Computed values

TaNbW2Si8 [Cmm2], Cmm2 order with 50% unlike pairs / DFT-PBEsol / lattice parameter a 4.579 Å / b 7.981 Å / lattice parameter c 9.143 Å / D_calc 8.609 g/cc / average nearest-neighbor distance 2.632 Å
tetragonal zirconium oxide (ZrO2) [#137] / DFT-PBE / lattice parameter a 3.621 Å / lattice parameter c 5.283 Å / D_calc 5.908 g/cc / average nearest-neighbor distance 2.077 Å / shortest O nearest-neighbour distance 2.077 Å / longest O bond length in the first coordination shell 2.077 Å; vs measured: a = 3.599, c = 5.159 Å (powder X-ray diffraction), density = 6.1 g/cm³ (tetragonal, theoretical density)
trigonal In2AsSb [#156], +1% biaxial strain in the (0001) plane / DFT-PBE / lattice parameter a 4.571 Å / lattice parameter c 7.412 Å / D_calc 5.279 g/cc / average nearest-neighbor distance 2.744 Å / shortest In nearest-neighbour distance 2.692 Å / longest In bond length in the first coordination shell 2.881 Å
monoclinic lithium manganese oxide (LiMn2O3) [#15], +3% biaxial strain in the (100) plane / DFT-PBEsol (remark: not the ground state) / lattice parameter a 5.220 Å / b 8.782 Å / lattice parameter c 10.08 Å / D_calc 4.770 g/cc / average nearest-neighbor distance 2.023 Å / shortest Li nearest-neighbour distance 2.131 Å
AuAlTe2 [P3m1], -1.2% biaxial strain in the (0001) plane / DFT-PBEsol / lattice parameter a 4.375 Å / lattice parameter c 7.190 Å / D_calc 6.677 g/cc / average nearest-neighbor distance 2.633 Å / shortest Al nearest-neighbour distance 2.573 Å / longest Al bond length in the first coordination shell 2.750 Å
monoclinic Si8C7Ge [#6], +1% biaxial strain in the (001) plane / DFT-PBE / lattice parameter a 5.630 Å / b 3.185 Å / lattice parameter c 10.57 Å / D_calc 3.343 g/cc / average nearest-neighbor distance 1.934 Å / shortest Ge nearest-neighbour distance 2.221 Å
orthorhombic ruthenium cobalt palladium silicide (RuCo2PdSi8) [#47], at 4 GPa / DFT-PBEsol / lattice parameter a 3.738 Å / b 5.798 Å / lattice parameter c 7.456 Å / D_calc 5.652 g/cc / average nearest-neighbor distance 2.305 Å / shortest Si nearest-neighbour distance 2.261 Å
monoclinic cobalt palladium silicide (CoPdSi2) [#4], -1.6% biaxial strain in the (001) plane / DFT-PBE / lattice parameter a 4.566 Å / b 4.589 Å / lattice parameter c 4.764 Å / D_calc 7.374 g/cc / average nearest-neighbor distance 2.389 Å / shortest Co nearest-neighbour distance 2.354 Å
TiNbRu4Al2 [P4/mmm] / DFT-PBE / lattice parameter a 4.340 Å / lattice parameter c 6.139 Å / D_calc 8.604 g/cc / average nearest-neighbor distance 2.654 Å
InGaSe2 [I222], -0.75% biaxial strain in the (001) plane / DFT (r2SCAN) / lattice parameter a 6.510 Å / b 7.882 Å / lattice parameter c 8.070 Å / D_calc 5.494 g/cc / average nearest-neighbor distance 2.661 Å / shortest Ga nearest-neighbour distance 2.435 Å
trigonal NbSiC2 [#156] / DFT (r2SCAN) / lattice parameter a 3.206 Å / lattice parameter c 16.46 Å / D_calc 4.930 g/cc / average nearest-neighbor distance 1.963 Å
orthorhombic Gd5Ni6In11 intermetallic [#65] / PBE+U / lattice parameter a 14.56 Å / b 14.65 Å / lattice parameter c 4.352 Å
beta-GaTe / PBE+D3(BJ) / lattice parameter a 4.077 Å / lattice parameter c 16.67 Å / D_calc 5.464 g/cc / average nearest-neighbor distance 2.560 Å; vs measured: a = 4.02, c = 16.71 Å (hexagonal, layered); GaTe (monoclinic, C2/m): density = 5.44 g/cm³
monoclinic Hg4Zn4S5Se3 [#8], +2% uniaxial strain along [100] / DFT-PBEsol / lattice parameter a 15.35 Å / b 4.003 Å / lattice parameter c 14.03 Å / D_calc 6.447 g/cc / average nearest-neighbor distance 2.406 Å / shortest Hg nearest-neighbour distance 2.530 Å
BiO2 [Fm-3m] / DFT (r2SCAN) / lattice parameter a 5.458 Å / D_calc 9.843 g/cc / average nearest-neighbor distance 2.364 Å / smallest separation between any bismuth atom and another atom 2.364 Å
hexagonal barium nitride (Ba3N) [#193], -1% uniaxial strain along [0001] / DFT-PBE / lattice parameter a 7.713 Å / lattice parameter c 6.986 Å / D_calc 3.931 g/cc / average nearest-neighbor distance 2.729 Å / shortest Ba nearest-neighbour distance 2.729 Å / longest Ba bond length in the first coordination shell 2.729 Å; vs measured: unstrained Ba3N (P63/mcm): a = 7.642, c = 7.05 Å (293 K)
tetragonal Sr2MgGe2O7 [#113], +0.5% uniaxial strain along [001] / DFT (r2SCAN) / lattice parameter a 8.171 Å / lattice parameter c 5.352 Å / D_calc 4.245 g/cc / average nearest-neighbor distance 1.904 Å / shortest O nearest-neighbour distance 1.732 Å / longest O bond length in the first coordination shell 1.937 Å
rhombohedral SbTe3 [#160], at 4 GPa / DFT-PBEsol / lattice parameter a 3.925 Å / lattice parameter c 24.96 Å / D_calc 7.549 g/cc / average nearest-neighbor distance 3.034 Å / shortest Sb nearest-neighbour distance 2.987 Å / longest Sb bond length in the first coordination shell 3.035 Å
monoclinic CuGaSiO4 [#9], +1.5% biaxial strain in the (001) plane / DFT-PBE / lattice parameter a 6.138 Å / b 10.89 Å / lattice parameter c 5.729 Å / D_calc 4.432 g/cc / average nearest-neighbor distance 1.709 Å / shortest Ga nearest-neighbour distance 1.849 Å
orthorhombic CdHgSeTe [#25] / DFT-PBE / lattice parameter a 4.559 Å / b 4.564 Å / lattice parameter c 6.419 Å / D_calc 6.462 g/cc / average nearest-neighbor distance 2.756 Å
Al2PAs [R3m], +1.2% biaxial strain in the (0001) plane / DFT-PBEsol / lattice parameter a 3.989 Å / lattice parameter c 19.19 Å / D_calc 3.012 g/cc / average nearest-neighbor distance 2.403 Å / shortest P nearest-neighbour distance 2.372 Å / longest P bond length in the first coordination shell 2.415 Å
zinc-blende AlAs [F-43m] / DFT-PBEsol / lattice parameter a 5.681 Å / D_calc 3.691 g/cc / average nearest-neighbor distance 2.460 Å / shortest As nearest-neighbour distance 2.460 Å / longest As bond length in the first coordination shell 2.460 Å; vs measured: a = 5.66 Å (cubic, single crystal, 300 K), density = 3.76 g/cm³ (cubic, 300 K)
monoclinic Hf3ZrCN3 [#6], +1.6% uniaxial strain along [100] / DFT-PBEsol / lattice parameter a 5.515 Å / b 3.148 Å / lattice parameter c 5.441 Å / D_calc 11.97 g/cc / average nearest-neighbor distance 2.265 Å / shortest C nearest-neighbour distance 2.256 Å
orthorhombic Ag3Cu3Bi2 intermetallic [#25], -1.5% biaxial strain in the (001) plane / DFT-PBE / lattice parameter a 4.395 Å / b 5.718 Å / lattice parameter c 6.066 Å / D_calc 10.15 g/cc / average nearest-neighbor distance 2.735 Å / shortest Ag nearest-neighbour distance 2.675 Å
tetragonal titanium nickel silicide (TiNiSi2) [#123], +3% uniaxial strain along [001] / DFT-PBEsol / lattice parameter a 3.741 Å / lattice parameter c 3.599 Å / D_calc 5.364 g/cc / average nearest-neighbor distance 2.596 Å / shortest Ti nearest-neighbour distance 2.596 Å / longest Ti bond length in the first coordination shell 2.646 Å
tetragonal silver nickel oxide (Ag3NiO3) [#136] / PBE+U / lattice parameter a 9.070 Å / lattice parameter c 4.390 Å
orthorhombic hafnium nickel arsenide (HfNiAs) [#62] / DFT-PBE / lattice parameter a 6.441 Å / b 3.863 Å / lattice parameter c 7.329 Å
tetragonal vanadium sulfide (V2S5) [#139], at 1.5 GPa / DFT-PBE / lattice parameter a 6.113 Å / lattice parameter c 10.65 Å / D_calc 2.187 g/cc / average nearest-neighbor distance 2.185 Å / smallest separation between any vanadium atom and another atom 2.130 Å; vs measured: V2S5 (phase not stated) at ambient pressure: density = 3 g/cm³ (288 to 298 K)
monoclinic Ti2Ni2GeSi3 [#6], -2% uniaxial strain along [100] / DFT-PBE / lattice parameter a 5.792 Å / b 2.938 Å / lattice parameter c 6.613 Å / D_calc 5.459 g/cc / average nearest-neighbor distance 2.405 Å / shortest Ni nearest-neighbour distance 2.281 Å
orthorhombic Ge2ZrTiO6 [#25], at 12 GPa / DFT-PBEsol / lattice parameter a 3.760 Å / b 7.472 Å / lattice parameter c 4.192 Å / D_calc 5.363 g/cc / average nearest-neighbor distance 1.924 Å / shortest Ti nearest-neighbour distance 1.719 Å
orthorhombic TaNb2CN2 [#44], +1.5% biaxial strain in the (001) plane / DFT (r2SCAN) / lattice parameter a 3.165 Å / b 4.454 Å / lattice parameter c 9.499 Å / D_calc 10.09 g/cc / average nearest-neighbor distance 2.186 Å / shortest C nearest-neighbour distance 2.132 Å
trigonal PdTeSe [#156], -2% biaxial strain in the (11-20) plane / PBE+D3(BJ) / lattice parameter a 3.873 Å / lattice parameter c 14.28 Å / D_calc 8.245 g/cc / average nearest-neighbor distance 2.599 Å / shortest Te nearest-neighbour distance 2.642 Å / longest Te bond length in the first coordination shell 2.654 Å